With EAM (force field), we obtain for Au2Al [P63/mmc] a volume of 17.4 Å^3/atom.
Calculations on RuTi2 [P-3m1, #164] with MACE-MPA-0 (machine-learned potential) yield a volume of 15.1 Å^3/atom.
Calculations on Ge3Pb5Sn8 [Pm, #6] with PET-OMAD-S (machine-learned potential) yield a volume of 34.3 Å^3/atom.
Calculations on Sn6GeSi5 [P3m1] with PET-MAD-S 1.6 (machine-learned potential) yield a volume of 27.6 Å^3/atom.
Calculations on BaIn [I4/mmm, #139] with PET-OMat-S (machine-learned potential) yield a volume of 38.4 Å^3/atom.
Calculations on C24H20Si [P-421c] (+1% biaxial strain in the (110) plane) with HSE06+D3 yield a volume of 9.9 Å^3/atom. As measured, unstrained C24H20Si (P-421c) has a volume of 10.29 Å³/atom (293 K, diffraction).
Calculations on AgGaSe2 [P42/m, #84] with OFR2 yield a volume of 29.6 Å^3/atom. As measured, AgGaSe2 (I-42d) has a volume of 24.42 Å³/atom (diffraction).
Calculations on Fe2NiSn3 [Cmmm, #65] with LDA yield a volume of 16.4 Å^3/atom.
Calculations on Ir2Si2Sr [I4/mmm, #139] (+3% uniaxial strain along [100]) with PET-OMAD-S (machine-learned potential) yield a volume of 17.7 Å^3/atom.
Calculations on Sc4IrCu3 [P4/mmm] with GGA-PBEsol yield a volume of 16.4 Å^3/atom.
Calculations on Cd3Te4Zn [C2/m, #12] with r²SCAN yield a volume of 27.7 Å^3/atom.
With r²SCAN, we obtain for chalcopyrite As2GeZn (+1.6% uniaxial strain along [100]) a volume of 22.7 Å^3/atom. Measurements on unstrained As2GeZn (I-42d) find a volume of 22.40 Å³/atom (diffraction).
With r²SCAN, we obtain for Al3Ga2InN6 [P3m1, #156] a volume of 11.6 Å^3/atom.
With r²SCAN, we obtain for post-aragonite CCaO3 a volume of 10.6 Å^3/atom. Experiment gives CCaO3 (R-3c) a volume of 12.14 Å³/atom (diffraction).
Calculations on MoO9TiW [P4mm, #99] with SevenNet-l3i5 (machine-learned potential) yield a volume of 14.7 Å^3/atom.
With PET-OMAD-S (machine-learned potential), we obtain for CdCu2S3SeSn [Cm, #8] (Cm order with 50% unlike pairs) a volume of 21.6 Å^3/atom.
With SevenNet-l3i5 (machine-learned potential), we obtain for Heusler FeCo2Ge [Fm-3m] a volume of 11.8 Å^3/atom.
With PET-OMAD-S (machine-learned potential), we obtain for Cd5MgTe7Zn [R3m, #160] (-1% uniaxial strain along [11-20]) a volume of 33.1 Å^3/atom.
Calculations on CoF6GaRb [P-31m, #162] with r²SCAN yield a volume of 16.6 Å^3/atom.
Calculations on Cu4Zn3 [Immm, #71] (at 2.5 GPa) with PET-OMAD-S (machine-learned potential) yield a volume of 11.9 Å^3/atom.
With MACE-MPA-0 (machine-learned potential), we obtain for Ge2Pb3Sn5 [R3m, #160] a volume of 35.2 Å^3/atom.
Calculations on CaGe3Mn3O12Si [R-3, #148] with r²SCAN (remark: not the ground state) yield a volume of 9.6 Å^3/atom.
Calculations on AlInN2 [Pca21, #29] with GGA-PBEsol yield a volume of 12.7 Å^3/atom.
Calculations on GeLaMn [P4/nmm, #129] (+2% uniaxial strain along [001]) with GGA-PBEsol yield a volume of 20.6 Å^3/atom.